Compound; Space group; System; Method; Remark; Result; expt.
ordered Mg0.5Cd0.5SnO3; No. 146; -; DFT (PBE); -; harmonic average of the effective mass of holes over crystal directions 2.323 mₑ; -
stannic sulfide (SnS2); -; two-dimensional crystal, +3% biaxial strain in its plane; PBEsol+D3(BJ); -; "harmonic average of the effective mass of holes over crystal directions 0.489 mₑ; ΔE vs. the undeformed cell 18.53 meV atom⁻¹; mean normal membrane stress (tension positive) 2.407 N/m"; -
MnCoNiPb; F-43m; on the lattice of MnCoNiSn; DFT (r2SCAN); -; "mean density of states in a window of roughly ±0.2 eV centred on E_F 0.260 states/eV per atom; average v_F 6.730 10⁵ m/s; spin polarization near E_F 21.40 %; highest spin moment of any atom 3.818 Bohr magnetons"; -
B1 In2 N3; No. 186; -; DFT (PBEsol); -; "mass density 6.426 g cm⁻³; mean nearest-neighbour (NN) spacing 1.851 Å; unit cell dimension a 3.230 Å; cell parameter along the c axis 16.15 Å; mean distance between the indium site and the 4 closest atoms 2.093 Å"; -
Co2 Cu1 Pt1; No. 8; -; EAM (force field); -; lowest q = 0 optical phonon frequency ν_opt (minus sign if imaginary) 98.84 cm^-1; -
K2TaNbO6; P4/mmm; +1.5% shear strain between [110] and [001]; DFT (PBEsol); -; "ΔE vs. the undeformed cell 0.857 meV atom⁻¹; shear stress τ 1.450 GPa"; -
2H-plumbous iodide; -; -; PBE0; -; calculated band gap 3.50 eV; band gap 2.5 eV (earlier measurements by other methods)
SnSiO4; Pmn21; +1% biaxial strain in the (001) plane; PET-OMat-S (machine-learned potential); -; "ΔE vs. the undeformed cell 2.202 meV atom⁻¹; mean in-plane stress (negative in compression) 3.420 GPa"; -
Al3 Ir1; No. 25; -; DFT (PBEsol); -; "S-wave velocity of the polycrystalline material 2.479 km/s; elastic-constant Debye temperature T_D 341.9 K"; -
Ta2O5; Pmm2; -; HSE06@PBE; -; calculated band gap 3.88 eV; Ta2O5 (phase not stated): band gap 4.0 eV (approximate)
Sb2 Se1 Te2; -; two-dimensional crystal; PBE0@PBE; doubtful; CBM depth below vacuum 3.80 eV; -
Nb1 Ti7; No. 229; -; DFT (PBE); -; mean density of states in a window of roughly ±0.2 eV centred on E_F 2.180 states/eV per atom; -
chromium(III) nitride (CrN); No. 139; -; DFT (PBEsol); -; "unit cell dimension a 2.884 Å; cell parameter along the c axis 4.059 Å; mass density 6.493 g cm⁻³; mean nearest-neighbour (NN) spacing 2.029 Å; shortest Cr nearest-neighbour distance 2.029 Å; longest center-to-vertex distance in the Cr coordination polyhedron 2.039 Å"; CrN (fcc, Fm-3m): density 6.14 g/cm³
sphalerite zinc monoselenide; -; -; rSCAN; "doubtful; without LO-TO splitting"; highest Γ-point phonon frequency 208 cm^-1; highest zone-centre phonon 205 cm⁻¹ (zinc blende, powder, 300 K, Raman scattering)
Sb3 Sc1 Se2 Te4; -; two-dimensional crystal, +4.8% uniaxial strain in its plane, at right angles to a shortest lattice vector, other dimensions held; DFT (PBE); doubtful; CBM depth below vacuum 4.25 eV; -
Ga1 Li1 Mg6 O8; No. 123; +2% uniaxial strain along [110], other dimensions held; vdW-DF-cx; doubtful; harmonic average of the effective mass of holes over crystal directions 1.380 mₑ; -
Ga3 P1 Sb2; No. 156; +3% uniaxial strain along [11-20]; PET-OMAD-S (machine-learned potential); -; volume per atom 25.9 A^3/atom; -
cubic sodium metatantalate; -; +1.5% uniaxial strain along [001]; GW (G0W0 from PBE); -; calculated band gap 3.35 eV; unstrained NaTaO3 (orthorhombic, Pnma): band gap 4.1 eV (direct)
ordered Sc0.5Al0.5N; No. 160; -0.75% biaxial strain in the (10-10) plane; PET-OMat-S (machine-learned potential); -; "ΔE vs. the undeformed cell 1.267 meV atom⁻¹; mean in-plane stress (negative in compression) -2.216 GPa"; -
Ni3 Sn4; No. 12; -1% uniaxial strain along [001]; MACE-MPA-0 (machine-learned potential); -; "ΔE vs. the undeformed cell 0.637 meV atom⁻¹; uniaxial stress σ (positive in tension) -1.132 GPa"; -
rocksalt muriate of potash; -; -; HSEsol; -; calculated band gap 6.24 eV; band gap 8.5 eV (NaCl type)
Mo3ReS8; Pmm2; -; r2SCAN+rVV10; -; volume per atom 18.0 A^3/atom; -
hexagonal La2O2S; P-3m1; +2.4% biaxial strain in the (11-20) plane; SCAN; -; calculated band gap 3.21 eV; -
Ca3 Ge5 Si1; No. 146; -1.6% biaxial strain in the (0001) plane; PBE+D3(BJ); -; volume per atom 22.3 A^3/atom; -